Computed values

* tetragonal GaTaAs (space group #129): r2SCAN meta-GGA enthalpy of formation -0.39 eV atom⁻¹
* rhombohedral Rh3Zr (space group #166): PBEsol+DMFT largest long-lived d-shell local moment in the paramagnetic state 0.073 μ_B, largest equal-time local magnetic moment of any d shell 1.251 μ_B, quasiparticle mass enhancement 1.117
* cubic TaTlBa2O6 (space group #225): DFT (PBEsol) enthalpy of formation -2.50 eV atom⁻¹
* PdTa2S4Se2 (space group C2/m): HSE06+D3(BJ) electronic DOS in a window of about ±0.2 eV centered on the Fermi energy 0.118 states/eV per atom
* monoclinic SnCd2O4 (space group #12): r2SCAN+D3(BJ)-ATM cell volume per atom 13.2 Å3/atom [observed: SnCd2O4 (Pbam): volume 12.51 Å³/atom (diffraction)]
* tetragonal AlMnCr (space group #107): DFT (PBEsol) elastic constant C13 147.7 GPa, elastic constant C33 310.3 GPa, elastic constant C44 154.2 GPa, Poisson's ratio (Hill) 0.230, vL (polycrystal) 7.939 km s⁻¹, speed of sound (shear waves, polycrystal) 4.702 km s⁻¹
* trigonal LiNaGeF6 (space group #149): r2SCAN meta-GGA total (electronic + ionic) dielectric constant 4.7
* wurtzite MgTe, -1% uniaxial strain along [11-20]: DD-PBE0 theoretical minimum vertical band gap 3.657 eV [observed: unstrained MgTe (β, wurtzite, P63mc): band gap 3.49 eV (direct)]
* Sr2IrPdN2 (space group Pmmm): SCAN+rVV10 theoretical bandgap energy 0.00 eV
* tetragonal ordered Si0.125Ge0.875 (space group #115), at 8 GPa: DFT (PBEsol) cell volume per atom 20.6 Å3/atom
* VWPd2 (space group Cmmm): DFT (PBEsol) electronic DOS in a window of about ±0.2 eV centered on the Fermi energy 0.884 states/eV per atom, average Fermi velocity 3.585 10⁵ m/s, Hill shear modulus 114.2 GPa, E_Hill 297.8 GPa, intraband plasma frequency ωp (isotropic average) 5.591 eV, bulk resistivity × MFP, directional mean 8.025 10⁻¹⁶ Ω m²
* trigonal Cd2CaO3 (space group #164): r2SCAN meta-GGA crystallographic density Dx 6.480 g/cm3, average nearest-neighbour interatomic distance 2.369 Å, length of lattice vector a 3.378 Å, c-axis lattice parameter 8.115 Å, mean distance d_avg of the 6 nearest atoms from the Ca site 2.366 Å
* tetragonal ordered CoPt4Zn0.5Cd0.5 (space group #139): r2SCAN meta-GGA magnetization M 0.47 μB/atom
* rhombohedral ordered Zn0.5Hg0.5SiO3 (space group #146): SevenNet-l3i5+D3(BJ) (machine-learned potential) elastic constant C44 62.32 GPa, Poisson's ratio (Hill) 0.325, vL (polycrystal) 6.967 km s⁻¹, speed of sound (shear waves, polycrystal) 3.546 km s⁻¹, Debye temperature from elastic constants 565.3 K
* cubic PdFe4Nb (space group #216): OFR2 theoretical bandgap energy 0.00 eV
* monoclinic ordered Al0.5Ga0.5Te (space group #8): r2SCAN+rVV10 (remark: doubtful: it includes the strain energy of another functional's geometry) energy of mixing ΔE_mix (reference states: GaTe and AlTe, both in space group C2/m) -12.47 meV atom⁻¹
* WSn2S2Se4 (space group P3m1): rVV10 crystallographic density Dx 6.120 g/cm3, average nearest-neighbour interatomic distance 2.645 Å, length of lattice vector a 3.720 Å, c-axis lattice parameter 18.14 Å, mean distance d_avg of the 6 nearest atoms from the W site 2.581 Å
* rhombohedral NbW4Ta2 (space group #166): HSE06 hybrid DFT cell volume per atom 16.6 Å3/atom
* monoclinic RuY2LiO6 (space group #14): SOGGA (remark: not the ground state; doubtful: the gap is so narrow that the bands may be inverted) mh* (harmonic average over directions) 2.127 m0
* orthorhombic YCaC4 (space group #65), +1% uniaxial strain along [001]: r2SCAN meta-GGA (remark: without LO-TO splitting) maximum zone-center phonon frequency (no LO-TO splitting) 1819 cm-1
* cubic PdRuSi (space group #216): r2SCAN meta-GGA enthalpy of formation -0.45 eV atom⁻¹
* BClBrI (space group P21/m), at 2 GPa: DFT-LDA cell volume per atom 25.3 Å3/atom
* tetragonal ordered SnSi1.5Ge0.5C2 (space group #119): DFT (PBEsol) cell volume per atom 14.2 Å3/atom
* stannite-type SnCdCu2Te4: GAM cell volume per atom 33.4 Å3/atom
* Sn5Ge4Si (space group Imm2), at 2 GPa: SG4 theoretical bandgap energy 0.00 eV
* monoclinic Ga3Cu6Sr2Ba (space group #12): MACE-MPA-0 (machine-learned potential) K0 46 GPa
* hexagonal Nb2MgB6 (space group #191): BEEF-vdW (remark: without LO-TO splitting) maximum zone-center phonon frequency (no LO-TO splitting) 859 cm-1
* TaRh (space group P21/m): HSE06 hybrid DFT (remark: doubtful: it includes the strain energy of another functional's geometry) enthalpy of formation -0.64 eV atom⁻¹
* tetragonal HfBa2Se4 (space group #139): r2SCAN meta-GGA cell volume per atom 31.1 Å3/atom
* rhombohedral ThOHBr (space group #166): SevenNet-0+D3(BJ) (machine-learned potential) lowest zone-centre optic mode frequency (negative when imaginary) 49.12 cm-1
* rhombohedral Mg2CdS2Se (space group #160), at 4 GPa: PET-OMat-S+D3(BJ) (machine-learned potential) cell volume per atom 22.8 Å3/atom
* NbWMoC3 (space group Cm): BEEF-vdW (remark: doubtful: it includes the strain energy of another functional's geometry) enthalpy of formation -0.17 eV atom⁻¹